Computed values

Formula  Space group  System  Method  Remark  Result  observed
CaMg₂Sb₂  No. 164  +1% (0001) biaxial strain  LDA  -  directionally averaged hole effective mass (harmonic mean) 0.197 m₀  -
CsLiOsO₄  No. 82  -  MACE-MPA-0 (machine-learned potential)  -  V/N 21.4 Å³ per atom  -
MoMgZn₂  No. 123  -  LDA  -  average DOS within approximately ±0.2 eV of the Fermi level 0.486 states/eV per atom; ⟨vF⟩ 5.659 10⁵ m/s  -
CdI2-type nickel dioxide  -  shear strain of +2.4% between the [11̄00] and [0001] directions  LDA  doubtful: it relaxed to a cell whose proportions differ from the given one's by over 8%  lowest optical phonon frequency at Γ (imaginary shown as negative) 511.9 cm-1  -
AlLaPt  P4/nmm  -  HSE06  -  average DOS within approximately ±0.2 eV of the Fermi level 0.515 states/eV per atom  -
ScAgSi  No. 187  -  HSE06  -  lowest optical phonon frequency at Γ (imaginary shown as negative) 127.6 cm-1  -
calcium orthogermanate  No. 55  -  rigid-ion Morse (force field)  -  lowest optical phonon frequency at Γ (imaginary shown as negative) 89.10 cm-1  -
Rh₃Pt  No. 139  -  SCAN  -  formation energy from the elements -0.06 eV per atom  -
ordered LiIn₀.₅Al₀.₅SeS  No. 5  -  vdW-DF2  -  V/N 24.7 Å³ per atom  -
ordered Cs₀.₅Rb₀.₅CdP  No. 99  -  r2SCAN+D4+SOC  -  V/N 28.5 Å³ per atom  -
bismuth indate  No. 8  -  HSE06  -  computed band gap Eg 3.75 eV  -
RuNiGaMg  Pmmm  -  GGA-PBEsol  -  V/N 13.2 Å³ per atom  -
Ruddlesden-Popper Ba2SnO4  I4/mmm  -  HSE06  -  computed band gap Eg 4.34 eV  -
wurtz-stannite Cu₂CdSiS₄  -  -  r²SCAN  -  computed band gap Eg 1.44 eV  optical gap = 2.52 eV (at an unstated temperature, by diffuse reflectance spectroscopy)
ordered In₀.₅Ga₀.₅Bi  No. 156  -  HSE06  doubtful: it includes the strain energy of another functional's geometry  formation energy from the elements -0.04 eV per atom  -
CaSbS2Br  C2/m  -  HSE06+D3(BJ)  -  computed lowest direct bandgap 2.392 eV  -
Nb3Ni  Pm-3n  -  HSE06  -  average DOS within approximately ±0.2 eV of the Fermi level 0.807 states/eV per atom  -
Al₂Cu₃Ge  No. 166  -  PET-OMat-S (machine-learned potential)  -  Hill-averaged shear modulus GH 15.83 GPa; VRH Young's modulus 45.08 GPa; C11 136.1 GPa; C12 82.54 GPa; C13 72.49 GPa; C33 157.8 GPa  -
B₃GaAs₄  No. 156  -  r²SCAN  -  V/N 15.7 Å³ per atom  -
CsNaPbF₆  No. 149  -  HSE06+BSE  -  ground-state direct-exciton binding energy 3.573 eV; EX (lowest bright state) 2.815 eV  -
MgLu3O  Pm-3m  -  r²SCAN  -  formation energy from the elements -1.23 eV per atom  -
zinc blende beryllium oxide  -  -3% (001) biaxial strain  r²SCAN  without LO-TO splitting  highest phonon wavenumber at q = 0 (without LO–TO splitting) 746 cm-1  unstrained BeO (bromellite, P63mc): highest zone-centre phonon = 1097 cm⁻¹ (Raman)
CrCo₂  No. 71  -  HSE06  doubtful: the cell isn't fully relaxed  average DOS within approximately ±0.4 eV of the Fermi level 0.403 states/eV per atom; spin polarisation in the vicinity of the Fermi level -15.55 %; maximum site-projected spin moment 3.645 μB  -
ordered PtGeTe₀.₅S₀.₅  No. 4  -  HSE06  -  computed lowest direct bandgap 1.120 eV  -